First-principles data

Nb$_2$CrIr (P4/mmm); MACE-MPA-0 (machine-learned potential); shear modulus (Hill average): 48.77 GPa; Young's modulus (Hill average): 136.8 GPa; elastic constant C11: 276.5 GPa; elastic constant C12: 202.2 GPa; elastic constant C13: 209.1 GPa; elastic constant C33: 323.0 GPa
In$_2$AsP (P4/mmm), 1 + 1 superlattice; GFN1-xTB (tight binding); shear modulus (Hill average): 37.46 GPa; Young's modulus (Hill average): 99.43 GPa; Poisson's ratio (Hill average): 0.327; longitudinal speed of sound in a polycrystal: 4.526 km/s; transverse speed of sound in a polycrystal: 2.295 km/s; elastic Debye temperature: 284.1 K
Sc$_2$Co$_3$Ir$_3$B$_4$ (P6/mmm), 1 + 1 superlattice; PET-OMat-S (machine-learned potential); shear modulus (Hill average): 110.9 GPa; Young's modulus (Hill average): 286.8 GPa; elastic constant C11: 384.2 GPa; elastic constant C12: 128.6 GPa; elastic constant C13: 188.8 GPa; elastic constant C33: 298.0 GPa
MoWSiGe$_3$ (Cm), 2 + 2 superlattice; PET-MAD-S 1.6 (machine-learned potential); shear modulus (Hill average): 146.6 GPa; Young's modulus (Hill average): 343.0 GPa; Poisson's ratio (Hill average): 0.170; longitudinal speed of sound in a polycrystal: 6.079 km/s; transverse speed of sound in a polycrystal: 3.833 km/s; elastic Debye temperature: 514.0 K
DyCuOTe (P4/nmm); SevenNet-l3i5 (machine-learned potential); shear modulus (Hill average): 14.46 GPa; Young's modulus (Hill average): 40.72 GPa; elastic constant C11: 137.7 GPa; elastic constant C12: 54.36 GPa; elastic constant C13: 46.93 GPa; elastic constant C33: 101.9 GPa
Ti$_2$CoAl$_2$ (I4mm); MACE-MPA-0 (machine-learned potential); shear modulus (Hill average): 69.59 GPa; Young's modulus (Hill average): 178.8 GPa; elastic constant C11: 224.9 GPa; elastic constant C12: 81.14 GPa; elastic constant C13: 107.9 GPa; elastic constant C33: 199.7 GPa
BaSrMgZnSi$_2$ (Pm), 2 + 2 superlattice; PET-OMAD-S (machine-learned potential); shear modulus (Hill average): 26.39 GPa; Young's modulus (Hill average): 64.86 GPa; Poisson's ratio (Hill average): 0.229; longitudinal speed of sound in a polycrystal: 4.264 km/s; transverse speed of sound in a polycrystal: 2.529 km/s; elastic Debye temperature: 285.7 K
Co$_4$CuAg (P4/nmm), 2 + 2 superlattice; SevenNet-0 (machine-learned potential) (remark: doubtful: it relaxed to a cell whose proportions differ from the given one's by over 8%); shear modulus (Hill average): 57.71 GPa; Young's modulus (Hill average): 154.4 GPa; Poisson's ratio (Hill average): 0.338; longitudinal speed of sound in a polycrystal: 5.017 km/s; transverse speed of sound in a polycrystal: 2.485 km/s; elastic Debye temperature: 362.1 K
Zr$_4$Co$_3$Ga (P4/mmm); MACE-MPA-0 (machine-learned potential); shear modulus (Hill average): 32.57 GPa; Young's modulus (Hill average): 89.72 GPa; elastic constant C11: 162.5 GPa; elastic constant C12: 91.97 GPa; elastic constant C13: 101.1 GPa; elastic constant C33: 189.0 GPa
Mn3Fe3Ge2 (Pmmn), 2 + 2 superlattice; PET-OMat-S (machine-learned potential); shear modulus (Hill average): 87.56 GPa; Young's modulus (Hill average): 229.5 GPa; Poisson's ratio (Hill average): 0.310; longitudinal speed of sound in a polycrystal: 6.109 km/s; transverse speed of sound in a polycrystal: 3.203 km/s; elastic Debye temperature: 470.9 K
Hg$_3$ZnSe$_2$Te$_2$ (P3m1); Stillinger-Weber (force field); shear modulus (Hill average): 18.04 GPa; Young's modulus (Hill average): 48.25 GPa; elastic constant C11: 72.88 GPa; elastic constant C12: 37.94 GPa; elastic constant C13: 35.68 GPa; elastic constant C33: 81.57 GPa
Ba$_2$CuAgSb$_2$ (P-6m2), 1 + 1 superlattice; PBEsol+D3(BJ); shear modulus (Hill average): 34.83 GPa; Young's modulus (Hill average): 85.93 GPa; highest zone-centre vibration of the computed cell: 190.7 cm⁻¹; Poisson's ratio (Hill average): 0.234; longitudinal speed of sound in a polycrystal: 3.843 km/s; transverse speed of sound in a polycrystal: 2.265 km/s
Pd$_2$Pt$_2$NiCu$_3$ (P4/mmm), 2 + 2 superlattice; SevenNet-0 (machine-learned potential); shear modulus (Hill average): 52.77 GPa; Young's modulus (Hill average): 144.9 GPa; elastic constant C11: 231.9 GPa; elastic constant C12: 170.4 GPa; elastic constant C13: 168.5 GPa; elastic constant C33: 231.3 GPa
NiO (P42/mmc); MACE-MPA-0 (machine-learned potential); shear modulus (Hill average): 27.09 GPa; Young's modulus (Hill average): 73.22 GPa; elastic constant C11: 102.5 GPa; elastic constant C12: 65.03 GPa; elastic constant C13: 26.88 GPa; elastic constant C33: 356.8 GPa [observed: NiO (Fm-3m): shear modulus 90.8 GPa (at 298 K, from the elastic constants), Young's modulus 231.9 GPa (single crystal, 298 K)]
HfNiAuAl (P-3m1); PET-OMat-S (machine-learned potential); shear modulus (Hill average): 58.47 GPa; Young's modulus (Hill average): 154.4 GPa; elastic constant C11: 229.9 GPa; elastic constant C12: 112.5 GPa; elastic constant C13: 95.49 GPa; elastic constant C33: 221.5 GPa
HfGaSn$_2$ (I4/mmm); PET-OMAD-S (machine-learned potential); shear modulus (Hill average): 22.95 GPa; Young's modulus (Hill average): 63.69 GPa; elastic constant C11: 119.2 GPa; elastic constant C12: 104.6 GPa; elastic constant C13: 66.18 GPa; elastic constant C33: 137.8 GPa